1. HfMnFe4 (F-43m): the RPA on formation and cohesion (on r²SCAN's orbitals) E_coh (RPA) 4.44 eV/atom
2. CoNiSi4 (P4/mmm): the RPA on formation and cohesion (on r²SCAN's orbitals) E_coh (RPA) 4.72 eV/atom
3. ScZn3 (P63/mmc): the RPA on formation and cohesion (on r²SCAN's orbitals) E_coh (RPA) 2.11 eV/atom, RPA energy of formation ΔE_f -0.294 eV/atom
4. Sr4Pd3Ge (Pmm2): the RPA on formation and cohesion (on r²SCAN's orbitals) E_coh (RPA) 3.18 eV/atom, RPA energy of formation ΔE_f -0.59 eV/atom
5. Hf4C3 (R-3m): the RPA on formation and cohesion (on r²SCAN's orbitals) E_coh (RPA) 7.59 eV/atom, RPA energy of formation ΔE_f -0.92 eV/atom
6. ordered CaSe0.8S0.2 (Immm): the RPA on formation and cohesion (on r²SCAN's orbitals) E_coh (RPA) 4.32 eV/atom, RPA energy of formation ΔE_f -2.32 eV/atom
7. Ba2MnO4 (I4/mmm): the RPA on formation and cohesion (on r²SCAN's orbitals) E_coh (RPA) 4.88 eV/atom
8. Hf6ON (R-3): the RPA on formation and cohesion (on r²SCAN's orbitals) E_coh (RPA) 6.84 eV/atom, RPA energy of formation ΔE_f -1.18 eV/atom
9. Sr2AlO4 (I4/mmm): the RPA on formation and cohesion (on r²SCAN's orbitals) E_coh (RPA) 5.24 eV/atom, RPA energy of formation ΔE_f -2.943 eV/atom
10. rhombohedral Al4C3 (R-3m): the RPA on formation and cohesion (on r²SCAN's orbitals) E_coh (RPA) 5.19 eV/atom, RPA energy of formation ΔE_f -0.30 eV/atom; vs measured: formation enthalpy = -209 kJ/mol, or -0.309 eV/atom (298 K)
11. L12 Fe3Ge: the RPA on formation and cohesion (on r²SCAN's orbitals) E_coh (RPA) 4.17 eV/atom, RPA energy of formation ΔE_f -0.039 eV/atom
12. Zr3Tc2Zn (P-3m1): the RPA on formation and cohesion (on r²SCAN's orbitals) E_coh (RPA) 5.85 eV/atom
13. D022 HfGa3 (I4/mmm): the RPA on formation and cohesion (on r²SCAN's orbitals) E_coh (RPA) 4.02 eV/atom, RPA energy of formation ΔE_f -0.39 eV/atom; vs measured: formation enthalpy = -169.6 kJ/mol (298 K, direct synthesis calorimetry)
14. melilite-type strontium magnesium disilicate: the RPA on formation and cohesion (on r²SCAN's orbitals) E_coh (RPA) 5.84 eV/atom, RPA energy of formation ΔE_f -3.30 eV/atom; vs measured: formation enthalpy = -921.74 kcal/mol (298 K)
15. Cu3Zn (I4/mmm): the RPA on formation and cohesion (on r²SCAN's orbitals) E_coh (RPA) 2.81 eV/atom, RPA energy of formation ΔE_f -0.091 eV/atom; vs measured: Cu3Zn (phase not stated): formation enthalpy = -0.0781 eV/atom (298 K)
16. ordered Ga0.75Al0.25N (Pm): the RPA on formation and cohesion (on r²SCAN's orbitals) E_coh (RPA) 4.69 eV/atom, RPA energy of formation ΔE_f -0.88 eV/atom
17. SbSeBr (antimony selenobromide) (Pnma): the RPA on formation and cohesion (on r²SCAN's orbitals) E_coh (RPA) 2.56 eV/atom, RPA energy of formation ΔE_f -0.47 eV/atom
18. Sc3RhC4 (C2/m): the RPA on formation and cohesion (on r²SCAN's orbitals) E_coh (RPA) 6.33 eV/atom, RPA energy of formation ΔE_f -0.599 eV/atom
19. Sc3SnB (Pm-3m): the RPA on formation and cohesion (on r²SCAN's orbitals) E_coh (RPA) 4.80 eV/atom
20. ZnAlPS (R3m): the RPA on formation and cohesion (on r²SCAN's orbitals) E_coh (RPA) 3.53 eV/atom, RPA energy of formation ΔE_f -0.93 eV/atom
21. Si2(CN2)N2 (Aea2): the RPA on formation and cohesion (on r²SCAN's orbitals) E_coh (RPA) 5.66 eV/atom, RPA energy of formation ΔE_f -0.64 eV/atom
22. Cu3Au-type Ni3Pt: the RPA on formation and cohesion (on r²SCAN's orbitals) E_coh (RPA) 4.71 eV/atom, RPA energy of formation ΔE_f -0.124 eV/atom
23. Sc6O5 (C2/m): the RPA on formation and cohesion (on r²SCAN's orbitals) E_coh (RPA) 6.05 eV/atom, RPA energy of formation ΔE_f -2.79 eV/atom
24. β-boron trioxide (Cmc21): the RPA on formation and cohesion (on r²SCAN's orbitals) E_coh (RPA) 6.29 eV/atom, RPA energy of formation ΔE_f -2.58 eV/atom; vs measured: B2O3 (B2O3-I (hexagonal), P3121): formation enthalpy = -1273.6 kJ/mol; B2O3 (phase not stated): cohesive energy = 3145.7 kJ/mol (298.15 K, enthalpy of atomisation at 298 K)